* hexagonal WO3 [P6/mmm, No. 191]: HSE06 calculated smallest valence-to-conduction band gap at the same k-point 2.506 eV [observed: WO3 (P21/c): smallest direct gap = 3.5 eV (direct optical gap, photoelectrochemical)]
* Na2ZnMnCl6 [R3, No. 146]: PET-OMat-S (machine-learned potential) VRH shear modulus G 9.52 GPa, Young's modulus (Voigt–Reuss–Hill average) 26.02 GPa, elastic constant C11 49.99 GPa, elastic constant C12 29.66 GPa, elastic constant C13 19.88 GPa, elastic constant C33 55.28 GPa
* MoZrN2 [P-6m2, No. 187]: PBEsol+DMFT maximum dynamically screened moment of a d shell in the paramagnetic state 0.122 μB, largest equal-time local magnetic moment of any d shell 1.663 μB, quasiparticle mass enhancement 1.053
* Si2HCl5 [P21/c], at 1.5 GPa: vdW-DF2 V/N 23.8 Å^3/atom
* Ag2CdSiS3Te [Cm, No. 8]: HSE03 electron effective mass m* 0.19 mₑ
* Ir3Ni2 [R-3m, No. 166]: PET-OMat-S (machine-learned potential) formation energy per atom 0.03 eV/atom
* RbCrS2O8 [P-3], on the lattice of KCrS2O8: DD-r2SCANH calculated band gap 7.31 eV
* Ru2CoPt4Cu [P4/mmm, No. 123], -0.5% isotropic strain within the (001) plane: PBEsol length of lattice vector a 3.769 Å, lattice parameter c 7.679 Å, mass per unit volume 16.82 g/cc, mean nearest-neighbour (NN) spacing 2.665 Å, shortest Co–neighbor distance in the first coordination shell 2.665 Å, first-shell Co bond distance (max.) 2.675 Å
* In2Ga5PSb6 [R3m, No. 160], uniaxial strain ∥ [0001]: +2.4%: r2SCAN length of lattice vector a 4.337 Å, lattice parameter c 76.80 Å, mass per unit volume 5.334 g/cc, mean nearest-neighbour (NN) spacing 2.646 Å, shortest In–neighbor distance in the first coordination shell 2.765 Å, first-shell In bond distance (max.) 2.863 Å
* Cd5SnS5Se [P3m1, No. 156]: MACE-MPA-0 (machine-learned potential) elastic constant C44 29.30 GPa, Poisson's ratio (Hill) 0.323, polycrystalline longitudinal elastic wave velocity vl 4.161 km/s, vt (polycrystal) 2.127 km/s, elastic Debye temperature θD 253.5 K
* PbAl2SnO6 [P4/mmm, No. 123], constrained to the BaAl2SnO6 lattice: rSCAN DOS within ~0.2 eV of EF 0.217 states/eV per atom
* TiSi2O6 [C222, No. 21], P = 5 GPa: r2SCAN V/N 15.0 Å^3/atom
* CoSnNi6 [P4/mmm, No. 123]: PBEsol+DMFT calculated band gap 0.00 eV
* Cu5Zn4In [P4/mmm], -0.8% uniaxial strain along [110]: LDA DOS within ~0.2 eV of EF 0.222 states/eV per atom
* Hf5Mo4 [P-3m1, No. 164]: PET-OMat-S (machine-learned potential) lowest q = 0 optical phonon frequency ν_opt (minus sign if imaginary) 68.57 cm-1
* GdAsSO2 [Cm]: PBEsol mean first-shell distance at the As site 1.975 Å
* Sb2AlPAs2 [P3m1, No. 156], P = 3 GPa: LAK DOS within ~0.4 eV of EF 0.203 states/eV per atom
* TiTaNiCu2 [P4/nmm], -3.6% biaxial strain in the (110) plane: BLYP V/N 13.8 Å^3/atom
* SiSe2 [P-3m1, No. 164], uniaxial strain ∥ [11-20]: -1%: MACE-MPA-0+D3(BJ) (machine-learned potential) V/N 20.6 Å^3/atom [observed: unstrained SiSe2 (Ibam): volume = 28.25 Å³/atom (diffraction)]
* Sr2NiO3Br [P4/nmm]: r2SCAN magnetic moment per atom 0.14 μB/atom
* La2FeIr4Pb3 [P-4m2, No. 115]: PET-OMat-S (machine-learned potential) formation energy per atom -0.11 eV/atom
* SnCl2F [I4/mmm, No. 139], P = 6 GPa: HSE06 calculated smallest valence-to-conduction band gap at the same k-point 2.591 eV
* Ta2MoSi5C8 [R3m]: PET-OMAD-S (machine-learned potential) elastic constant C44 55.10 GPa, Poisson's ratio (Hill) 0.303, polycrystalline longitudinal elastic wave velocity vl 7.286 km/s, vt (polycrystal) 3.871 km/s, elastic Debye temperature θD 569.6 K
* Mg8S3Se4Te [P4/mmm, No. 123]: r2SCAN calculated smallest valence-to-conduction band gap at the same k-point 2.353 eV